| Compound | Space group | Case | Functional | Remark | Result | experimental value |
|---|---|---|---|---|---|---|
| Ba₅Ta₄O₁₄ | Cmmm, #65 | - | r2SCAN meta-GGA | - | shear modulus G 72 GPa; Young's modulus (Y) 186 GPa | - |
| GaAl₄N₅ | R3m, #160 | (0001) surface plane | r²SCAN+rVV10 | may be polar | surface energy σ 3.56 J/m^2 | - |
| Th₂Cu₃Ag | P6/mmm, #191 | - | r2SCAN meta-GGA | - | density ρ 10.44 g/cm³; ΔE vs. competing phases 39 meV per atom; cohesive energy 4.54 eV atom⁻¹; Fermi-level density of states 0.58 per eV per atom | - |
| Hf₃Zr₅N₈ | R3̄m, #166 | - | r2SCAN meta-GGA | - | magnetic moment per atom 0.00 μB per atom | - |
| ZrPb2 | I4/mcm | (110) surface | r2SCAN meta-GGA | - | surface energy σ 0.68 J/m^2 | - |
| Ac₅Ni₂Pd₂In | P2/m, #10 | - | r2SCAN meta-GGA | - | shear modulus G 18 GPa; Young's modulus (Y) 49 GPa | - |
| Hf5SiN3 | P63mc | - | r2SCAN meta-GGA | - | magnetic moment per atom 0.00 μB per atom | - |
| YBi₃O₆ | Ia3̄, #206 | (1 1 0) surface plane | r2SCAN meta-GGA | - | surface energy σ 0.39 J/m^2 | - |
| HfTe | P4/nmm, #129 | - | r²SCAN+rVV10 | - | volume 24.7 Å3/atom | - |
| PbMg₃Ti₄O₁₂ | Im3̄, #204 | - | G0W0 with spin-orbit coupling | - | computed band gap Eg 3.83 eV | - |
| HfAs₂ | Pnma, #62 | - | r2SCAN meta-GGA | - | volume 18.8 Å3/atom | - |
| Hf5ZrN5 | C2/m | - | r2SCAN meta-GGA | - | elongation of the Wulff shape 1.01; degree of flatness of the equilibrium particle shape 1.02; percentage of total facet area from the dominant form in the equilibrium morphology 32 %; weighted surface energy of the Wulff shape 1.74 J/m^2; formation energy of a 5-nanometer particle -1.546 eV atom⁻¹; sphericity Ψ of the equilibrium particle shape 0.83 | - |
| Nb5N6 | P3112 | - | r2SCAN meta-GGA | - | volume 11.2 Å3/atom | Nb5N6 (P63/mcm): volume = 11.02 Å³/atom (diffraction) |
| La7Mn7TaO24 | R3 | - | HSE06 hybrid DFT | - | formation energy from the elements -2.77 eV atom⁻¹ | - |
| Li₄P₂Se₆ | P3̄1m, #162 | - | HSE06 hybrid DFT | - | formation energy from the elements -0.82 eV atom⁻¹ | - |
| BiAlO₃ | Pmc2₁, #26 | - | HSE06 hybrid DFT | - | computed band gap Eg 3.60 eV | - |
| Ba2GaTaO6 | Fm-3m | - | HSE06 hybrid DFT | - | computed band gap Eg 5.58 eV | - |
| Ta2Fe3GaAs | R3m | (01-12) surface, no spin | r2SCAN meta-GGA | may be polar | surface energy σ 2.65 J/m^2 | - |
| Sr₉Ir₅O₂₄ | R3̄c, #167 | - | r2SCAN meta-GGA | - | density ρ 6.74 g/cm³; ΔE vs. competing phases 23 meV per atom; cohesive energy 5.14 eV atom⁻¹ | - |
| cinnabar HgTe | - | - | r²SCAN+rVV10 | - | density ρ 8.84 g/cm³; ΔE vs. competing phases 9 meV per atom; cohesive energy 1.78 eV atom⁻¹ | HgTe (F-43m): cohesive energy = 295 kJ/mol (heats of formation); HgTe (zincblende, F-43m): density = 8.12 g/cm³ (calculated from unit cell) |
| SrLaPTe | Pmmn, #59 | - | HSE06+D3 | - | computed band gap Eg 0.99 eV | - |
| CsSc₂Zr₅N₈ | P6̄m2, #187 | - | r²SCAN+rVV10 | - | density ρ 6.28 g/cm³; cohesive energy 6.73 eV atom⁻¹; Fermi-level density of states 0.131 per eV per atom | - |
| Ba4La2Cu5TiO14 | P4/mmm | - | r2SCAN meta-GGA | - | formation energy from the elements -2.34 eV atom⁻¹ | - |
| TiAg₂Al₅ | I4/mmm, #139 | - | r2SCAN meta-GGA | - | formation energy from the elements -0.21 eV atom⁻¹ | - |
| Cu7MgMo3O16(SO4) | Pm | - | HSE06 hybrid DFT | the magnetic order is undecided | maximum atomic magnetic moment μ_max 0.75 μB; net magnetization 0.03 T; energy gain of the FM state over the most stable alternative spin configuration -3 meV per magnetic atom | - |
| Ni₂Pt | C2/c, #15 | - | r2SCAN meta-GGA | - | magnetic moment per atom 0.67 μB per atom | - |
| NaCaHO | Pm, #6 | - | r²SCAN+rVV10 | - | density ρ 2.44 g/cm³; ΔE vs. competing phases 24 meV per atom; cohesive energy 3.90 eV atom⁻¹ | - |
| BaCdO₂ | P3₁21, #152 | - | r2SCAN meta-GGA | - | magnetic moment per atom 0.00 μB per atom | - |
| LiNi₂Ga₃ | P4/mmm, #123 | (0 0 1) surface plane | learned potential, on a structure that it relaxed and DFT didn't | - | E_ads(H) from an ML potential on its own relaxed geometry without DFT relaxation -0.43 eV | - |
| HoGaO₃ | Ia3̄, #206 | - | r2SCAN meta-GGA | - | formation energy from the elements -3.04 eV atom⁻¹ | - |
| KNi2Al2Ge2SbO12 | P-1 | - | r²SCAN+U | - | weighted surface energy of the Wulff shape 0.64 J/m^2; percentage of total facet area from the dominant form in the equilibrium morphology 67 %; degree of flatness of the equilibrium particle shape 4.03; elongation of the Wulff shape 1.05; sphericity Ψ of the equilibrium particle shape 0.66; formation energy of a 5-nanometer particle -2.060 eV atom⁻¹ | - |
| BaSr4O5 | P-3m1 | (10-16) surface | r2SCAN meta-GGA | - | ionization potential (semilocal DFT) 4.25 eV; electron affinity (semilocal DFT) 0.75 eV | - |